| compound | space group | system | theory | remark | volume [Å³/atom] | measured |
|---|---|---|---|---|---|---|
| elemental bismuth-II | - | - | DFT (PBE) | - | 34 | Bi (R-3m): volume = 35.38 Å³/atom (diffraction) |
| copper thiogallate | P3m1 | biaxial ε∥ = -4.5%, (0001) plane | PET-MAD-S 1.6 (machine-learned potential) | - | 18 | unstrained CuGaS2 (I-42d): volume = 18.75 Å³/atom (diffraction) |
| MoCoNiSi6 | I4mm | - | DFT (PBE) | - | 14 | - |
| Cd2SSe | P3m1 | uniaxial strain ε = +3% along [0001] | revTPSS | - | 28 | - |
| MgGeO2 | P3m1 | - | DFT (PBEsol) | - | 14 | - |
| AgCu5Sn2 | Pmm2 | biaxial ε∥ = -1.6%, (001) plane | r2SCAN meta-GGA | - | 15 | - |
| CrTiNbN3 | P3m1 | biaxial ε∥ = -2%, (0001) plane | DFT (PBEsol) | - | 9 | - |
| AgNi5Sn2 | Pm | - | MACE-MPA-0 (machine-learned potential) | - | 14 | - |
| copper zinc tin selenide | Fmm2 | - | r2SCAN meta-GGA | - | 23 | Cu2ZnSnSe4 (I-42m): volume = 22.93 Å³/atom (diffraction) |
| GeSi2 | P3m1 | - | RPBE | - | 22 | - |
| RbLaTi2O6 | P4/mmm | - | RPBE | - | 13 | - |
| ZrTi3O8 | P-4m2 | - | rigid-ion Morse (force field) | - | 12 | - |
| GaSbSe3 | R3m | under 8 GPa | DFT (PBEsol) | - | 20 | - |
| AlBNSb | P-6m2 | - | r2SCAN+D3(BJ)+SOC | - | 17 | - |
| Mn4Ga3Al | Pmmm | - | MACE-MPA-0 (machine-learned potential) | - | 14 | - |
| SnGeSi14 | P-4m2 | - | DFT-LDA | - | 20 | - |
| rock salt columbium carbide | Fm-3m | - | RPBE | - | 11 | volume = 11.16 Å³/atom (diffraction) |
| TiRu2NbO8 | Cmmm | - | r2SCAN meta-GGA | - | 11 | - |
| Pt2SSe3 | Pm | 42% unlike-species pairs, Pm ordering | r2SCAN+D3(BJ) | - | 20 | - |
| MgCdZn2Te4 | Cm | biaxial ε∥ = +1.5%, (001) plane | PBE+D3(BJ) | - | 31 | - |
| CoAg | Pm-3m | - | PET-OMat-S (machine-learned potential) | - | 14 | - |
| ZnHgSSe | P3m1 | - | Stillinger-Weber (force field) | - | 24 | - |
| zinc tin trioxide | R32 | - | DFT (PBEsol) | - | 11 | - |
| Hg7S4Se3 | R3m | - | optB88-vdW | - | 29 | - |
| Mn3Co3Sn2 | P4mm | - | PET-OMat-S (machine-learned potential) | not the ground state | 14 | - |
| Ga4N | P-43m | - | DFT-LDA | - | 16 | - |
| AlB2N2P | Cm | - | rVV10 | - | 14 | - |
| AlB2-type ScB2 | P6/mmm | at 12 GPa | DFT (PBE) | - | 10 | ScB2 (P6/mmm) at ambient pressure: volume = 10.08 Å³/atom (diffraction) |
| FeCoB2 | Amm2 | - | SevenNet-0 (machine-learned potential) | - | 8 | - |
| tungsten(VI) sulfide | Pm-3m | biaxial ε∥ = +1.5%, (001) plane | r2SCAN meta-GGA | - | 26 | - |
| TaCoRe | P3m1 | - | MACE-MPA-0 (machine-learned potential) | - | 15 | - |
| 3C-carborundum | F-43m | - | DFT (PBE) | - | 10 | volume = 10.35 Å³/atom (diffraction) |